Computed values

Zr2RhHg in P4/mmm was studied in optB86b-vdW (remark: doubtful: it relaxed to a cell whose proportions differ from the given one's by over 8%), where its V/N equals 19.5 A^3/atom.
In2Al2SbAs3 in Cm was studied in DFT (PBEsol), where its V/N equals 26.8 A^3/atom.
RbNa5P2 in P3m1 was studied in DFT (PBEsol), where its V/N equals 26.5 A^3/atom.
When unstrained AlN (P63mc) is measured, the volume is 10.43 Å³/atom (diffraction). AlN (ε_[0001] = -2%, uniaxial) was studied in DFT (r2SCAN), where its V/N equals 10.3 A^3/atom.
Within DFT (PBEsol), Cu2SiSe3 in Imm2 is found to have a V/N of 20.3 A^3/atom.
Ta4AuSiC2 in P-6m2 was studied in HISS, where its V/N equals 14.1 A^3/atom.
Within DFT (r2SCAN), Al3BN2As2 in Cm is found to have a V/N of 14.0 A^3/atom.
CoCu2Pd2 in P3m1 (at 16 GPa) was studied in DFT (r2SCAN), where its V/N equals 13.0 A^3/atom.
Within BEEF-vdW, SrMg4Sc in F-43m (ε_[110] = +0.8%, uniaxial) is found to have a V/N of 27.2 A^3/atom.
Within hybrid DFT (HSE06), SrHfP2 in R-3m is found to have a V/N of 22.7 A^3/atom.
In experiments on NaF (Fm-3m), the volume is 12.44 Å³/atom (303 K, diffraction). rock-salt NaF in Fm-3m was studied in DFT (LDA), where its V/N equals 11.4 A^3/atom.
Sc4As3S in Cmmm was studied in HISS, where its V/N equals 19.6 A^3/atom.